Simulation summary

Q: What does GGA-PBEsol give for MoW₂ in Fmmm?
A: The electronic DOS in a window of about ±0.2 eV centered on the Fermi energy is 0.516 states/eV per atom and the mean magnitude of the group velocity on the Fermi surface is 7.420 10⁵ m/s.

Task: estimate the PET-OMat-S (machine-learned potential) result for Sn substituting for Al (Sn_Al) (site 1 of 4) in ZrHfAl₄C₅ in R3m (1 in 12).
Answer: substitutional energy 2.1 eV

Q: What does GGA-PBEsol give for a neutral As vacancy (V_As) (site 1 of 4) in ordered InP₀.₂As₀.₈ in Cm (30-atom cell) (remark: doubtful)?
A: The cell spin magnetic moment is 0.251 μ_B and the maximum local spin moment is 0.026 μ_B.

Q: What does GGA-PBEsol give for ordered Li₄Si₀.₅Ge₀.₅O₄ in Amm2?
A: The mean interatomic distance between silicon and its 4 nearest neighbouring atoms is 1.656 Å.

Task: estimate the r²SCAN result for a neutral Sn vacancy in ZnSnO3 in R32 (40-atom cell).
Answer: cell spin magnetic moment 4.001 μ_B and maximum local spin moment 0.380 μ_B

Task: estimate the GGA-PBEsol result for InGaO3 in R32.
Answer: formation energy -1.8 eV/atom

Task: estimate the rev-vdW-DF2 result for a NiFeB₂(010) slab in P2₁/m (10.6 Å film) (remark: doubtful).
Answer: electronic DOS in a window of about ±0.2 eV centered on the Fermi energy 0.437 states/eV per atom

Q: What does r²SCAN0 give for a neutral Al vacancy (V_Al) (next to 3 N) in AlGaNP in P3m1 (36-atom cell)?
A: The computed largest spacing between adjacent energy levels near the Fermi level is 0.236 eV and the computed energy gap between occupied and unoccupied states is 0.000 eV.

Task: estimate the rVV10 result for P substituting for Si (P_Si) in Ge₂Si in P2₁/m (1 in 8) (remark: doubtful: it includes the strain energy of another functional's geometry).
Answer: substitutional energy 0.2 eV

Q: What does PBE+D3(BJ) give for PtNiTe₄ in C2/m?
A: The density ρ is 9.187 g/cm3, the mean NN distance is 2.605 Å, the lattice parameter a is 12.28 Å, the unit-cell parameter b is 3.954 Å, the unit cell dimension c is 6.844 Å and the β (conventional cell) is 123.8 degrees.

Q: What does rev-vdW-DF2 give for SnSb₂Te₄ in R-3m?
A: The lattice parameter a is 4.367 Å and the unit cell dimension c is 41.44 Å.
Experimentally, SnSb2Te4 (R-3m) has a = 4.298, c = 41.57 Å (X-ray diffraction).

Task: estimate the LDA result for a neutral Pt vacancy (V_Pt) in a sheet of PtSnSe₄ (under -2% of biaxial strain in its plane, 36-atom cell, from the pure elements) (remark: doubtful: it includes the strain energy of another functional's geometry).
Answer: formation energy E_f 4.0 eV

Q: What does GGA-PBEsol give for neutral interstitial C (Cᵢ) in tin monocarbide in P6₃mc (36-atom cell)?
A: The max. displacement of host atoms is 0.597 Å.

Q: What does GGA-PBEsol give for a PdTiSi₂(010) slab in Pmn2₁ (11.8 Å film)?
A: The electronic DOS in a window of about ±0.2 eV centered on the Fermi energy is 0.613 states/eV per atom.

Q: What does GGA-PBEsol give for Ga2AlPAs2 in Imm2?
A: The volume per atom is 22 Å^3/atom.

Task: estimate the GGA-PBEsol result for LiIr3 in Imm2.
Answer: formation energy -0.1 eV/atom

Task: estimate the AM05 result for BiTlCl₄ in Cmmm.
Answer: volume per atom 36 Å^3/atom

Task: estimate the LAK result for ordered Al₀.₈Ga₀.₂As₀.₂Sb₀.₈ in Cm.
Answer: formation energy -0.3 eV/atom

Q: What does r²SCAN+D3(BJ) give for I substituting for Se in Hf2ZrS5Se in P3m1 (1 in 4)?
A: The substitutional energy is 0.6 eV.

Task: estimate the PET-OMat-S (machine-learned potential) result for a neutral H vacancy in fluorite-type LaH2 in Fm-3m (48-atom cell, H-rich).
Answer: formation energy E_f 1.3 eV

Q: What does PBE0@PBE give for a two-dimensional (2D) nanosheet of ordered W₀.₅Mo₀.₅O₃ in Pmc2₁ (1 layer)?
A: The computed electronic band gap is 3.4 eV.

Task: estimate the GGA-PBEsol result for Ag substituting for Pt (Ag_Pt) in MnP-type platinum monosilicide (12.5% Ag).
Answer: electronic DOS in a window of about ±0.4 eV centered on the Fermi energy 0.279 states/eV per atom

Task: estimate the rev-vdW-DF2 result for lead monoselenide in Cmcm.
Answer: volume per atom 29 Å^3/atom
When PbSe (Fm-3m) is measured, the volume is 28.67 Å³/atom (298 K, diffraction).

Q: What does Vashishta (force field) give for the (100) surface of α-cristobalite SiO2 in P41212 (5.0 Å film) (remark: doubtful: this method may have relaxed the cell to another structure than the given one)?
A: The surface energy per unit area is 0.4 J/m^2.
In the lab, SiO2 (amorphous) shows a mean surface energy of 0.259 J/m² (296 K, surface enthalpy, dried precipitated silica gel, heat of solution calorimetry).